DFT results

crystal	symmetry	case	lab value	theory	remark	volume [Å³ per atom]
TaNb$_{2}$CN$_{2}$	No. 44	+1.5% biaxial strain in the (001) plane	-	r2SCAN meta-GGA	-	11.2
orthorhombic nickel monosilicide	No. 62	-	volume = 12.09 Å³/atom (diffraction)	CHGNet 0.3.0 (machine-learned potential)	doubtful: it relaxed to a cell whose proportions differ from the given one's by over 8%	12.2
Ag$_{2}$InAlO$_{4}$ (silver indium aluminum oxide)	No. 2	P-1 order	-	DFT-LDA	-	12.4
GeBi$_{4}$Te$_{7}$	No. 164	-	-	rVV10	-	34.8
Hf-Zr-W-Cr compound HfZrW$_{2}$Cr$_{2}$	No. 44	-	-	SevenNet-0 (machine-learned potential)	-	16.9
HfZrMo$_{2}$N$_{4}$ (hafnium zirconium molybdenum nitride)	No. 25	-	-	r2SCAN meta-GGA	-	10.9
ZnIn$_{2}$GeO$_{6}$	No. 148	-	-	SevenNet-l3i5 (machine-learned potential)	-	11.6
titanium orthosilicate	No. 65	-	-	PBE+U	-	9.4